## AlFe2GaRh2Ti2 (P-4m2, #115)
r2SCAN results
energy of formation: -0.67 eV per atom

## CaGdSSe (P4mm, #99)
PBEsol results
remark: not the ground state
energy of formation: -2.07 eV per atom

## Ag2BRh4Sc2 (I4/mmm, #139)
LDA results
remark: doubtful: it includes the strain energy of another functional's geometry
energy of formation: -0.60 eV per atom

## C2HfNb3P2 (P3m1, #156)
PBEsol results
energy of formation: -0.99 eV per atom

## Ba3TiO5 (P-43m)
OFR2 results
energy of formation: -2.97 eV per atom

## Cd3S4Zn (Pm, #6)
r2SCAN results
energy of formation: -0.83 eV per atom

## La4P2SbTe (P2/m, #10)
PBEsol results
energy of formation: -1.54 eV per atom

## YCo2P2 (I4/mmm)
r2SCAN results
energy of formation: -1.05 eV per atom

## Ge2NiPd2SiTi3 (Amm2, #38)
PBEsol results
energy of formation: -0.79 eV per atom

## Pb2OSe (P4/nmm)
BEEF-vdW results
energy of formation: -0.73 eV per atom

## N2TiZn (P3m1, #156)
r2SCAN results
energy of formation: -1.02 eV per atom

## NaO8V3Y (P3m1, #156)
PBE+U results
energy of formation: -2.62 eV per atom

## GaMn4Nb4Ni4Tl3 (P-43m, #215)
PBEsol results
remark: not the ground state
energy of formation: 0.16 eV per atom

## MoNb2Ru (P4/mmm, #123)
MACE-MPA-0 (machine-learned potential) results
energy of formation: -0.22 eV per atom

## Ru2CoNiAl4 (P4mm)
mBEEF results
energy of formation: -0.79 eV per atom

## Ag5Sn (R32, #155)
r2SCAN results
energy of formation: 0.01 eV per atom

## CoGa4Ir3 (Im-3m, #229)
r2SCAN results
energy of formation: -0.39 eV per atom

## HfNb9 (P4/mmm, #123)
MACE-MPA-0 (machine-learned potential) results
energy of formation: 0.01 eV per atom

## Cd3La3RhSn2 (P-62m, #189)
revTPSS results
remark: doubtful: it includes the strain energy of another functional's geometry
energy of formation: -0.65 eV per atom

## IrGa (R-3m)
r2SCAN results
energy of formation: -0.30 eV per atom
expt.: IrGa (Pm-3m): formation enthalpy = -86.6 kJ/mol, or -0.4488 eV/atom (298 K, direct synthesis calorimetry)

## MoO6TaV2 (R3, #146)
PBEsol results
remark: doubtful
energy of formation: -2.18 eV per atom

## Ag4Sn (R-3m, #166)
TM results
remark: doubtful: it includes the strain energy of another functional's geometry
energy of formation: 0.04 eV per atom

## BNi6Sc2 (Fm-3m, #225)
LDA results
energy of formation: -0.56 eV per atom

## BiTe (F-43m, #216)
MS1 results
energy of formation: 0.24 eV per atom
expt.: BiTe (P-3m1): formation enthalpy = -34 kJ/mol (298 K, EMF of concentration cells)